Calculated properties

Within a learned potential, Reuss's bound at 300 K, on a structure that the potential relaxed and DFT didn't, Tb<sub>2</sub>Pd<sub>2</sub>In (Immm) is found to have a Reuss bulk modulus at 300 K by a learned potential of 92.8 GPa. epsilon-iron oxyhydroxide (Pmn2<sub>1</sub>) was studied in a learned potential, Reuss's bound at 300 K, on a structure that the potential relaxed and DFT didn't, where its Reuss bulk modulus at 300 K by a learned potential equals 147.8 GPa. In the lab, it shows a bulk modulus of 142.8 GPa (powder, energy-dispersive XRD in a multi-anvil press). Cu<sub>3</sub>Ge<sub>4</sub>As<sub>7</sub> (C2) was studied in a learned potential, Reuss's bound at 300 K, on a structure that the potential relaxed and DFT didn't, where its Reuss bulk modulus at 300 K by a learned potential equals 75.5 GPa. Within PET-MAD, Reuss's bound at 300 K, on a structure that the potential relaxed and DFT didn't, Hf3Zr3IrAl2 (P-62m) is found to have a Reuss bulk modulus at 300 K by a learned potential of 103.4 GPa. Within PET-OMAD, Reuss's bound at 300 K (on a structure that the potential relaxed and DFT didn't), Ta<sub>3</sub>Sb<sub>2</sub> (R-3m) is found to have a Reuss bulk modulus at 300 K by a learned potential of 125 GPa. BaZn<sub>2</sub>Ge<sub>2</sub>O<sub>7</sub> (Cmcm) was studied in a learned potential, Reuss's bound at 300 K, on a structure that the potential relaxed and DFT didn't, where its Reuss bulk modulus at 300 K by a learned potential equals 88.8 GPa. Within a learned potential, Reuss's bound at 300 K, on a structure that the potential relaxed and DFT didn't, PrMg<sub>2</sub>PdZn<sub>2</sub> (Amm2) is found to have a Reuss bulk modulus at 300 K by a learned potential of 64.2 GPa. Eu3MgSi2O8 (C2/c) was studied in a learned potential, Reuss's bound at 300 K, on a structure that the potential relaxed and DFT didn't, where its Reuss bulk modulus at 300 K by a learned potential equals 108.2 GPa. Ce<sub>3</sub>TiBi<sub>5</sub> (P6<sub>3</sub>/mcm) was studied in a learned potential, Reuss's bound at 300 K, on a structure that the potential relaxed and DFT didn't, where its Reuss bulk modulus at 300 K by a learned potential equals 63 GPa. MoFe<sub>2</sub>B<sub>2</sub> (Pmc2<sub>1</sub>) was studied in a learned potential, Reuss's bound at 300 K, on a structure that the potential relaxed and DFT didn't, where its Reuss bulk modulus at 300 K by a learned potential equals 242.7 GPa. Within PET-OMAD, Reuss's bound at 300 K (on a structure that the potential relaxed and DFT didn't), ordered Hf<sub>0.25</sub>Zr<sub>0.5</sub>Ti<sub>0.25</sub> (P-6m2) is found to have a Reuss bulk modulus at 300 K by a learned potential of 92 GPa. Na4MnZr2Cl12 (Cmmm) was studied in a learned potential, Reuss's bound at 300 K, on a structure that the potential relaxed and DFT didn't, where its Reuss bulk modulus at 300 K by a learned potential equals 12.2 GPa. BaPd5P3 (Cmcm) was studied in a learned potential, Reuss's bound at 300 K, on a structure that the potential relaxed and DFT didn't, where its Reuss bulk modulus at 300 K by a learned potential equals 124.5 GPa. Within a learned potential, Reuss's bound at 300 K, on a structure that the potential relaxed and DFT didn't, Zr5Ir3S (P63/mcm) is found to have a Reuss bulk modulus at 300 K by a learned potential of 167.6 GPa. NaAgS (Cmcm) was studied in a learned potential, Reuss's bound at 300 K, on a structure that the potential relaxed and DFT didn't, where its Reuss bulk modulus at 300 K by a learned potential equals 23.2 GPa. Within a learned potential, Reuss's bound at 300 K, on a structure that the potential relaxed and DFT didn't, TaIrSi (Pnma) is found to have a Reuss bulk modulus at 300 K by a learned potential of 265.2 GPa.